Computed values

face-centered cubic Pb by EAM (force field) -> cell volume per atom 29.6 Å3/atom; vs measured: volume = 30.33 Å³/atom (diffraction)
Sc3Cd2AgSn3 (space group Amm2) by SevenNet-0 (machine-learned potential) -> cell volume per atom 23.0 Å3/atom
Ta$_3$NbV$_2$N$_6$ (space group P$\bar{6}$) by GGA-PBE -> cell volume per atom 10.8 Å3/atom
Co$_3$Ge$_2$SeS (space group R3m) by WC -> cell volume per atom 14.0 Å3/atom
3C-GaP by PBE+D4 -> cell volume per atom 20.2 Å3/atom; vs measured: volume = 20.24 Å³/atom (diffraction)
Cu$_6$SbAsSe$_8$ (space group Amm2) by GGA-PBE -> cell volume per atom 23.7 Å3/atom
2H-MoTe$_2$ by r2SCAN+rVV10 -> cell volume per atom 25.8 Å3/atom; vs measured: volume = 24.96 Å³/atom (diffraction)
Cd10Hg2SeSTe10 (space group No. 1) by GGA-PBEsol -> cell volume per atom 33.0 Å3/atom
Tl2TiF6 (space group P-3m1) by GGA-PBE -> cell volume per atom 17.4 Å3/atom
HfZrC2 (space group Pmmn) by PET-OMat-S (machine-learned potential) -> cell volume per atom 12.8 Å3/atom
In$_3$PAsSb (space group Imm2) by PET-OMAD-S+D3(BJ) (machine-learned potential) -> cell volume per atom 28.3 Å3/atom
ordered Sn$_{0.5}$Ge$_{0.25}$Si$_{0.25}$ (space group R3m) by PET-OMat-S (machine-learned potential) -> cell volume per atom 29.0 Å3/atom
ordered InAs$_{0.75}$P$_{0.25}$ (space group P$\bar{4}$3m) by GFN1-xTB (tight binding) -> cell volume per atom 27.7 Å3/atom
wolframite InTaO$_4$ (space group P2/c) by r2SCAN+rVV10 -> cell volume per atom 12.0 Å3/atom; vs measured: volume = 11.98 Å³/atom (diffraction)
Ta$_2$O$_5$ (space group Cm) by MACE-MPA-0 (machine-learned potential) -> cell volume per atom 13.2 Å3/atom; vs measured: Ta2O5 (Pmmm): volume = 12.73 Å³/atom (diffraction)
CoAg (space group P4/mmm) by GGA-PBE -> cell volume per atom 14.5 Å3/atom